Calculated properties

- HfZnGa11As13 (P1): r²SCAN+rVV10 atomic volume 22.9 A^3/atom
- CaSc2S4 (#62): r2SCAN atomic volume 20.8 A^3/atom; vs measured: volume 20.63 Å³/atom (diffraction)